First-principles data

| formula | symmetry | method | formation enthalpy [eV per atom] | measured |
|---|---|---|---|---|
| rhombohedral BiO (bismuth monoxide) | No. 166 | DFT (LDA) | -1.06 | BiO (phase not stated): formation enthalpy = -208.6 kJ/mol, or -1.081 eV/atom (298 K) |
| K2AgTaO4 | P4/mmm | DFT (r2SCAN) | -2.16 | - |
| hexagonal Y-Tc-Ru compound Y₂Tc₃Ru | No. 194 | DFT (r2SCAN) | -0.24 | - |
| monoclinic Na₃CoF₆ (sodium hexafluorocobaltate(III)) | No. 14 | r²SCAN+U | -2.71 | - |
| hexagonal Rb₂Te (rubidium telluride) | No. 194 | r²SCAN+rVV10 | -1.19 | - |
| rhombohedral Rb₂Ge₂O₃ | No. 166 | hybrid DFT (HSE06) | -1.42 | - |
| orthorhombic ZnICl | No. 24 | DFT (r2SCAN) | -1.03 | - |
| cubic TlSb (thallium antimonide) | No. 221 | r²SCAN+rVV10 | 0.19 | - |
| tetragonal Li-Ba-Bi compound Li₂BaBi₂ | No. 129 | r²SCAN+rVV10 | -0.83 | - |
| tetragonal Zr-Rh compound Zr₂Rh | No. 140 | DFT (r2SCAN) | -0.58 | - |
| monoclinic CsInC₂O₆ | No. 15 | DFT (r2SCAN) | -1.71 | - |
| trigonal Hf₂S (dihafnium sulfide) | No. 164 | DFT (r2SCAN) | -1.14 | - |
| orthorhombic niobium platinum selenide Nb₂Pt₃Se₈ | No. 55 | hybrid DFT (HSE06) | -0.80 | - |
| orthorhombic Sn₂SCl₂ | No. 62 | DFT (r2SCAN) | -0.86 | - |
| hexagonal lithium strontium phosphide LiSrP | No. 187 | hybrid DFT (HSE06) | -1.01 | - |
| cubic lithium copper germanide LiCu₂Ge | No. 225 | DFT (r2SCAN) | -0.17 | - |
| trigonal MgPbTeO₆ | No. 149 | DFT (r2SCAN) | -1.49 | - |
| monoclinic Na₂CN₂ (disodium cyanamide) | No. 12 | r²SCAN+rVV10 | -0.61 | - |
| trigonal ordered Na₀.₅Li₀.₅N₃ | No. 156 | DFT (r2SCAN) | -0.11 | - |
| Lu2SnC | P63/mmc | r²SCAN+rVV10 | -0.75 | - |
| cubic AuCs₂SbCl₆ | No. 225 | r²SCAN+rVV10 | -1.44 | - |
| tetragonal ThYSb₂Te₂ | No. 99 | r²SCAN+rVV10 | -1.30 | - |
| orthorhombic Ti₃CAs | No. 63 | DFT (r2SCAN) | -1.03 | - |
| tetragonal Tl₅Te₂Br | No. 140 | DFT-PBEsol | -0.38 | formation enthalpy = -0.4455 eV/atom (298 K, EMF measurements) |
| cubic Sc-Nb-Ru compound ScNb₃Ru₄ | No. 229 | DFT (r2SCAN) | -0.40 | - |
| orthorhombic hafnium zirconium iridium hydride Hf₂Zr₃Ir₃H | No. 63 | DFT (r2SCAN) | -0.81 | - |
| hexagonal strontium palladium antimonide SrPdSb | No. 194 | r²SCAN+rVV10 | -1.00 | - |
| tetragonal Mg-Pd-Hg-Cd compound Mg₂Pd₅Hg₂Cd | No. 123 | DFT (r2SCAN) | -0.47 | - |
| tetragonal AlLiSi₂O₆ | No. 78 | DFT (r2SCAN) | -3.02 | AlLiSi2O6 (C2/c): formation enthalpy = -3054 kJ/mol (298.15 K, critical compilation of experimental data) |
| orthorhombic GaCl (gallium monochloride) | No. 63 | r²SCAN+D4 | -0.77 | - |
| monoclinic cesium calcium tantalum oxide CsCaTaO₄ | No. 11 | DFT (r2SCAN) | -2.95 | - |
| monoclinic Ba(SCN)₂ (barium thiocyanate) | No. 15 | DFT (r2SCAN) | -0.56 | - |